Calculated properties

At the r2SCAN level, Sc4Ru2NiGa (space group R-3m) shows a lattice constant a of 4.545 Å and a lattice constant c of 22.34 Å.

At the LDA level, the (110) surface plane of silver metaborate (AgBO2) (space group I-42d, tetragonal) (4.9 Å film) shows an electron affinity of 4.39 eV.

According to r2SCAN-L, V3B2 (space group P4/mbm, tetragonal) has a density of states within about 0.4 eV of the Fermi level of 0.395 states/eV per atom.

According to HISS, a neutral vacancy on the Ga sublattice (next to 5 Au) in YAu3Ga2 (space group P-1, triclinic) (24-atom cell) has a density of states within about 0.4 eV of the Fermi level of 0.311 states/eV per atom.

Measurements on undoped InS (Pnnm) find a band gap of 1.9 eV (single crystal, 300 K, optical measurements). At the r2SCAN+rVV10 level, a Ge substitutional on S in indium(II) sulfide (InS) (space group Pnnm, orthorhombic) (1 in 16) shows a calculated widest gap near the Fermi level of 1.274 eV and a calculated gap between filled and empty levels of 1.274 eV.

According to rVV10, La2PbI2 (space group R-3m, rhombohedral) has a shear modulus (Hill average) of 12.41 GPa, a Young's modulus (Hill average) of 31.84 GPa, an elastic constant C11 of 49.80 GPa, an elastic constant C12 of 15.91 GPa and an elastic constant C13 of 15.49 GPa.

At the r2SCAN+SOC level, a Sb substitutional on Ge in SrMgIrGe2 (space group I-4m2, tetragonal) (1 in 10) (remark: doubtful: it includes the strain energy of another functional's geometry) shows a substitution energy of -0.16 eV.

At the HSE06 level, a Hf substitutional on Ti in L21 TiCu2Al (1 in 8) shows a density of states within about 0.4 eV of the Fermi level of 0.326 states/eV per atom.

At the HSE06 level, a N substitutional on C (next to 4 Ta and 2 W) in Ta5WC6 (space group C2/m, monoclinic) (1 in 18) (remark: doubtful: it includes the strain energy of another functional's geometry) shows a substitution energy of -0.76 eV.

According to PBEsol, KBaMo6Te6 (space group P-6, hexagonal) has a transverse speed of sound in a polycrystal of 1.963 km/s and an elastic Debye temperature of 220.6 K.

According to r2SCAN, Cs substituting for Ba in BaHOI (space group Pnma) (6.25% Cs) has a lattice constant a of 8.021 Å, a lattice constant b of 4.536 Å, a lattice constant c of 11.32 Å, a mean distance from the doped site to its 3 nearest neighbours of 3.003 Å and a change in volume per atom of 1.206 %.

At the MACE-MPA-0 (machine-learned potential) level, a Ca substitutional on Sc (next to 6 Cl) in Sc7NiCl12 (space group R-3, rhombohedral) (1 in 14) shows a substitution energy of -1.21 eV.